DFT results

Calculations on HgAg4 in Immm with r2SCAN yield a V/N of 18.2 Å3/atom.
Calculations on CoPt3Ni2V3 in Imm2 with PBEsol yield a V/N of 13.3 Å3/atom.
Calculations on weberite-type La3NbO7 in Pnma with r²SCAN+D3(BJ)-ATM yield a V/N of 15.0 Å3/atom. Measurements on it find a volume of 14.94 Å³/atom (diffraction).
With r2SCAN, we obtain for Ba3Sr3Zn2CdSn3 in Imm2 a V/N of 34.6 Å3/atom.
With PET-OMat-S+D3(BJ) (machine-learned potential), we obtain for ordered ZnAs0.75P1.25 in P1 a V/N of 20.9 Å3/atom.
With r2SCAN, we obtain for Co2C in Pnnm a V/N of 8.9 Å3/atom. Measurements on it find a volume of 9.38 Å³/atom (diffraction).
Calculations on Co7Ni2Cu in P3m1 (uniaxial strain ε = -3.6% along [0001]) with CHGNet 0.3.0 (machine-learned potential) yield a V/N of 10.7 Å3/atom.
With PBEsol, we obtain for Y3Ir2AgIn3 in P-62m (pressure: 4 GPa) a V/N of 20.3 Å3/atom.
Calculations on Ca2LaYIn4Si4 in C2/m with r2SCAN yield a V/N of 25.0 Å3/atom.
With PET-OMat-S (machine-learned potential), we obtain for cubic CaSiO3 perovskite in Pm-3m (-4.5% uniaxial strain along [001]) a V/N of 9.2 Å3/atom. Experiment gives unstrained CaSiO3 (P-1) a volume of 13.36 Å³/atom (diffraction).
Calculations on ordered Hf0.2Ti0.8N in I4/mmm (uniaxial strain ε = +0.75% along [110]) with HSE06 yield a V/N of 9.9 Å3/atom.
With r2SCAN, we obtain for Ta4NiCu3Al4 in Amm2 (pressure: 10 GPa) a V/N of 13.6 Å3/atom.